Simulation summary

Pb2HfZrO6 (lead hafnium zirconium oxide) [Pmm2, no. 25] | MACE-MPA-0 (machine-learned potential) | volume per atom: 15 Å3/atom
NbMo2TaS8 (niobium molybdenum tantalum sulfide) [P-6m2, no. 187], at 1 GPa | DFT-LDA | volume per atom: 17 Å3/atom
delta-ZrH2 [Fm-3m] | DFT-LDA | volume per atom: 9 Å3/atom [experiment: ZrH2 (I4/mmm): volume 9.13 Å³/atom (diffraction)]
Fe2CoPt [P4mm] | DFT (PBEsol) | volume per atom: 12 Å3/atom
GeO4Si [Cmmm, no. 65], +3% biaxial strain in the (001) plane | PET-OMat-S+D3(BJ) (machine-learned potential) | volume per atom: 9 Å3/atom
HfSiN2O [Cm] | DFT (PBE) | volume per atom: 15 Å3/atom
Ga2Al5As7 (gallium aluminum arsenide) [C2, no. 5], -3% biaxial strain in the (100) plane | GFN1-xTB (tight binding) | volume per atom: 22 Å3/atom
MgZnO2 (magnesium zinc oxide) [C2/m, no. 12] | SevenNet-l3i5 (machine-learned potential) | volume per atom: 10 Å3/atom
MgCu2O3 [P4mm] | DFT-LDA (remark: doubtful: it relaxed to a cell whose proportions differ from the given one's by over 8%) | volume per atom: 10 Å3/atom [experiment: MgCu2O3 (Pmmn): volume 9.94 Å³/atom (diffraction)]
cobalt [Fm-3m, no. 225] | DFT (PBEsol) | volume per atom: 10 Å3/atom [experiment: volume 11.13 Å³/atom (291 K, diffraction)]
pyrite-type osmium disulfide | BLYP | volume per atom: 16 Å3/atom [experiment: volume 14.79 Å³/atom (diffraction)]
Co-Ag compound CoAg3 [P-6m2, no. 187] | MACE-MPA-0 (machine-learned potential) | volume per atom: 16 Å3/atom
CsCl-type AlRu, -2% uniaxial strain along [111] | DFT (PBEsol) | volume per atom: 13 Å3/atom [experiment: unstrained AlRu (Pm-3m): volume 13.39 Å³/atom (diffraction)]
copper | WC | volume per atom: 11 Å3/atom [experiment: volume 11.50 Å³/atom (diffraction)]
FeH2InO4 [Pm, no. 6] | MACE-MPA-0 (machine-learned potential) (remark: not the ground state) | volume per atom: 10 Å3/atom
Co-Ru-Cu compound CoRuCu [P3m1, no. 156] | DFT (PBEsol) | volume per atom: 12 Å3/atom